With DFT (r2SCAN), we obtain for ordered Zr₀.₅Ti₀.₅PdSi₂ in P4mm, tetragonal a phonon-limited basal-plane resistivity at room temperature of 46.65 uOhm cm, a phonon-limited electrical resistivity ρc at room temperature of 85.19 uOhm cm, an e-ph coupling constant of 0.501 and a 300 K electron mean free path of 3.639 nm.
With DFT (PBEsol), we obtain for TaHfCN in R3m, rhombohedral (remark: doubtful) a phonon-limited basal-plane resistivity at room temperature of 15.27 uOhm cm.
Calculations on lutetium gold germanide (LuAuGe) in P6₃mc, hexagonal with DFT (PBEsol) (remark: doubtful) yield a phonon-limited basal-plane resistivity at room temperature of 55.79 uOhm cm, a phonon-limited electrical resistivity ρc at room temperature of 133.1 uOhm cm, an e-ph coupling constant of 0.162 and a 300 K electron mean free path of 19.23 nm. As measured, it has a resistivity of 90 μΩ cm (polycrystal, 300 K).
Calculations on intermetallic Ti₃Mo₂ in R3̄m, rhombohedral with DFT (r2SCAN) yield a phonon-limited basal-plane resistivity at room temperature of 70.07 uOhm cm, a phonon-limited electrical resistivity ρc at room temperature of 39.47 uOhm cm, an e-ph coupling constant of 0.815 and a 300 K electron mean free path of 2.010 nm.
Calculations on CaNi4SiP2 in P4/mmm with DFT (r2SCAN) yield a phonon-limited basal-plane resistivity at room temperature of 17.46 uOhm cm, a phonon-limited electrical resistivity ρc at room temperature of 25.98 uOhm cm, an e-ph coupling constant of 0.351 and a 300 K electron mean free path of 6.763 nm.
Calculations on barium lanthanum palladium antimonide (BaLaPd₂Sb₂) in P3̄m1, trigonal with DFT (r2SCAN) yield a phonon-limited basal-plane resistivity at room temperature of 17.51 uOhm cm, a phonon-limited electrical resistivity ρc at room temperature of 1383 uOhm cm, an e-ph coupling constant of 0.246 and a 300 K electron mean free path of 12.80 nm.
Calculations on intermetallic PtPd₃ in I4/mmm, tetragonal with DFT (PBEsol) yield a phonon-limited basal-plane resistivity at room temperature of 10.57 uOhm cm, a phonon-limited electrical resistivity ρc at room temperature of 13.03 uOhm cm, an e-ph coupling constant of 0.395 and a 300 K electron mean free path of 5.561 nm.
Calculations on Zr2GaC in P63/mmc with DFT (r2SCAN) (remark: doubtful) yield a phonon-limited basal-plane resistivity at room temperature of 21.01 uOhm cm, a phonon-limited electrical resistivity ρc at room temperature of 116.2 uOhm cm, an e-ph coupling constant of 0.395 and a 300 K electron mean free path of 7.214 nm.
Calculations on intermetallic Ru₇Rh in P6̄m2, hexagonal with DFT (r2SCAN) yield a phonon-limited basal-plane resistivity at room temperature of 8.014 uOhm cm, a phonon-limited electrical resistivity ρc at room temperature of 9.823 uOhm cm, an e-ph coupling constant of 0.457 and a 300 K electron mean free path of 7.163 nm.
Calculations on intermetallic Ti₃IrGa₅ in P6̄2m, hexagonal (using the Zr₃IrGa₅ cell parameters) with DFT (PBEsol) yield a phonon-limited basal-plane resistivity at room temperature of 162.1 uOhm cm, a phonon-limited electrical resistivity ρc at room temperature of 111.0 uOhm cm, an e-ph coupling constant of 0.657 and a 300 K electron mean free path of 1.743 nm.
With DFT (PBEsol), we obtain for intermetallic YScAg in I4mm, tetragonal (remark: doubtful) a phonon-limited basal-plane resistivity at room temperature of 107.1 uOhm cm, a phonon-limited electrical resistivity ρc at room temperature of 239.7 uOhm cm, an e-ph coupling constant of 0.811 and a 300 K electron mean free path of 1.144 nm.
With DFT (r2SCAN), we obtain for Co₂Si₂Ge in P3̄m1, trigonal a phonon-limited basal-plane resistivity at room temperature of 31.47 uOhm cm, a phonon-limited electrical resistivity ρc at room temperature of 54.60 uOhm cm, an e-ph coupling constant of 0.263 and a 300 K electron mean free path of 7.813 nm.
With DFT (r2SCAN), we obtain for nickel tin antimonide (NiSnSb) in R3̄m, rhombohedral a phonon-limited basal-plane resistivity at room temperature of 20.01 uOhm cm, a phonon-limited electrical resistivity ρc at room temperature of 15.96 uOhm cm, an e-ph coupling constant of 0.461 and a 300 K electron mean free path of 7.012 nm.
Calculations on Sc3Ru2Ni in P4/mmm with DFT (PBEsol) yield a phonon-limited basal-plane resistivity at room temperature of 7.807 uOhm cm, a phonon-limited electrical resistivity ρc at room temperature of 5.112 uOhm cm, an e-ph coupling constant of 0.117 and a 300 K electron mean free path of 23.84 nm.
Calculations on tantalum niobium molybdenum phosphide (TaNb₂MoP₄) in P3m1, trigonal (using the TaW₂MoP₄ cell parameters) with DFT (r2SCAN) yield a phonon-limited basal-plane resistivity at room temperature of 24.29 uOhm cm, a phonon-limited electrical resistivity ρc at room temperature of 22.28 uOhm cm, an e-ph coupling constant of 0.193 and a 300 K electron mean free path of 11.97 nm.
Calculations on La3Al4Ge2 in P-62m with DFT (PBEsol) (remark: doubtful) yield a phonon-limited basal-plane resistivity at room temperature of 107.1 uOhm cm, a phonon-limited electrical resistivity ρc at room temperature of 30.48 uOhm cm, an e-ph coupling constant of 0.231 and a 300 K electron mean free path of 7.764 nm.
With DFT (r2SCAN), we obtain for HfZrMoN3 in P63mc (remark: doubtful) a phonon-limited basal-plane resistivity at room temperature of 132.3 uOhm cm, a phonon-limited electrical resistivity ρc at room temperature of 358.7 uOhm cm, an e-ph coupling constant of 1.511 and a 300 K electron mean free path of 1.087 nm.
With DFT (r2SCAN), we obtain for Al2B in R-3m a phonon-limited basal-plane resistivity at room temperature of 4.695 uOhm cm, a phonon-limited electrical resistivity ρc at room temperature of 6.429 uOhm cm, an e-ph coupling constant of 0.512 and a 300 K electron mean free path of 15.14 nm.
With DFT (r2SCAN), we obtain for intermetallic TaMo₂W₃ in P4/mmm, tetragonal (using the TaNb₂W₃ cell parameters) a phonon-limited basal-plane resistivity at room temperature of 6.665 uOhm cm, a phonon-limited electrical resistivity ρc at room temperature of 7.261 uOhm cm, an e-ph coupling constant of 0.257 and a 300 K electron mean free path of 17.11 nm.
With DFT (PBEsol), we obtain for aluminum in Fm3̄m, cubic (ε_[111] = -2.4%, uniaxial) (remark: doubtful: the cell may not be fully relaxed) a phonon-limited basal-plane resistivity at room temperature of 2.208 uOhm cm, a phonon-limited electrical resistivity ρc at room temperature of 2.366 uOhm cm, an e-ph coupling constant of 0.394 and a 300 K electron mean free path of 23.92 nm. In experiments on unstrained Al (Fm-3m), the resistivity is 2.82 μΩ cm (300 K) and the electron–phonon coupling constant is 0.4 (approximate). In experiments on unstrained Al (fcc, Fm-3m), the resistivity is 2.7 μΩ cm (298 K).
With DFT (r2SCAN), we obtain for intermetallic TaWRu₄Rh₂ in P4/mmm, tetragonal a phonon-limited basal-plane resistivity at room temperature of 13.69 uOhm cm, a phonon-limited electrical resistivity ρc at room temperature of 12.85 uOhm cm, an e-ph coupling constant of 0.484 and a 300 K electron mean free path of 7.639 nm.
With DFT (r2SCAN), we obtain for intermetallic Sc₃RuCu₂ in P4/mmm, tetragonal a phonon-limited basal-plane resistivity at room temperature of 16.66 uOhm cm, a phonon-limited electrical resistivity ρc at room temperature of 11.89 uOhm cm, an e-ph coupling constant of 0.331 and a 300 K electron mean free path of 7.144 nm.
With DFT (PBEsol), we obtain for intermetallic Ti₃Mo₃Au₂ in R32, rhombohedral (remark: doubtful) a phonon-limited basal-plane resistivity at room temperature of 160.4 uOhm cm, a phonon-limited electrical resistivity ρc at room temperature of 144.2 uOhm cm, an e-ph coupling constant of 1.195 and a 300 K electron mean free path of 1.209 nm.
With DFT (r2SCAN), we obtain for WMo2 in P4/mmm (on the lattice of TaMo2) a phonon-limited basal-plane resistivity at room temperature of 7.401 uOhm cm, a phonon-limited electrical resistivity ρc at room temperature of 7.674 uOhm cm, an e-ph coupling constant of 0.388 and a 300 K electron mean free path of 11.85 nm.